SrZnSb₂ [No. 139], neutral strontium-site vacancy, supercell size: 40 atoms, reference: pure elements by BLYP (remark: doubtful: it includes the strain energy of another functional's geometry) => defect formation energy 2.4 eV
AuCuSn2 [P-3m1], (10-10) surface, 7.3 Å film by HSEsol => WF 4.3 eV
SnSi₅C₃Ge₃ [No. 25], neutral tin antisite on the silicon site (site 4 of 5), 48 atoms per supercell by DFT (r2SCAN) => mean radial displacement of the defect's first coordination shell (positive outward) 0.233 Å, maximum host-atom displacement Δr_max 0.233 Å
Co₂AgAl (112̄0) surface [No. 187], 4.0 Å thick film by PBEsol+DMFT => highest long-lived on-site d-electron moment in the paramagnetic (PM) phase 1.283 Bohr magnetons, largest instantaneous d-shell magnetic moment 1.717 Bohr magnetons, quasiparticle mass enhancement 3.905
Pt2Ni3Sn4 [P3m1], (11-20) surface, 6.2 Å film by DFT (PBEsol) => calculated electronic band gap 0.0 eV
InSb₅Te₉ [No. 8] by rVV10 => volume 34 Å³ per atom
Ba₂ZnBi₂ [No. 15], mercury-on-zinc substitution, substitution level 1/6 by optB88-vdW (remark: doubtful: it includes the strain energy of another functional's geometry) => substitution energy 0.3 eV
Ta₂W₃C₅ [No. 187], neutral tantalum-site vacancy, supercell size: 40 atoms, reference: pure elements by MACE-MPA-0 (machine-learned potential) => defect formation energy 4.2 eV
Sc₄HfRu [No. 123] by r²SCAN+SOC => electronic DOS in a window of about ±0.4 eV centered on the Fermi energy 0.949 states/eV per atom
Pb2TeSe [Pmmm] by DFT (PBEsol) => G_VRH 27.99 GPa, aggregate Young's modulus Y (VRH) 70.50 GPa, νH 0.260, longitudinal sound velocity vl (polycrystalline) 3.215 km/s, S-wave velocity of the polycrystalline material 1.832 km/s, ΘD (elastic) 193.2 K
Al₂Si₂SO₅ [No. 8] by DFT (PBEsol) => S-wave velocity of the polycrystalline material 4.935 km/s, ΘD (elastic) 717.6 K
Au₆Cu₇ (101̄1) surface [No. 166], 12.6 Å thick film by hybrid DFT (HSE06) (remark: doubtful) => electronic DOS in a window of about ±0.2 eV centered on the Fermi energy 0.251 states/eV per atom
Ru₂Co₂NiSi₁₀ (100) surface [No. 12], 9.1 Å thick film by hybrid DFT (HSE06) => electronic DOS in a window of about ±0.2 eV centered on the Fermi energy 0.279 states/eV per atom
Ca₃Sc₂HfAs₆ [No. 12], neutral scandium-site vacancy, 36 atoms per supercell by r²SCAN+rVV10 => electronic DOS in a window of about ±0.4 eV centered on the Fermi energy 0.156 states/eV per atom
scheelite-type UGeO₄ by PET-OMat-S+D3(BJ) (machine-learned potential) => volume 12 Å³ per atom; vs lab value: volume 12.09 Å³/atom (diffraction)
BaSrBiF₂ [No. 107] by DFT (LDA) => volume 24 Å³ per atom
TeSe2 [C2/m], sheet, 3 layers by r²SCAN+D3(BJ) => calculated Eg^dir 1.321 eV
Ir₂SbAsS₂ [No. 4] by DFT (PBEsol) => hole effective mass mh* harmonically averaged over directions 0.473 m0, mixing energy relative to IrSbS and IrAsS in the P213 structure 30.53 meV per atom
ScAuIn (112̄0) surface [No. 187], 11.6 Å thick film by MACE-MPA-0 (machine-learned potential) => E_surf 1.0 J/m²
V₂IrTe₆ [No. 12] by DFT (PBEsol) => softest optical mode frequency at q = 0 (negative if unstable) 68.30 cm⁻¹
Ga3PAs2 [Cc], (010) surface, 5.9 Å film by DFT (r2SCAN) => ionization potential 5.3 eV
FrRuF₆ [No. 166], neutral fluorine-site vacancy, 24 atoms per supercell by DFT (PBEsol) => total spin moment ms of the cell 8 Bohr magnetons, maximum spin magnetic moment on a single atom 1.685 Bohr magnetons
ScGeTaO₆ (100) surface [No. 102], 7.0 Å thick film by r²SCAN+D3(BJ) => ionization potential 7.9 eV
Th₂NSbO (100) surface [No. 119], 8.0 Å thick film by DFT (LDA) => WF 3.1 eV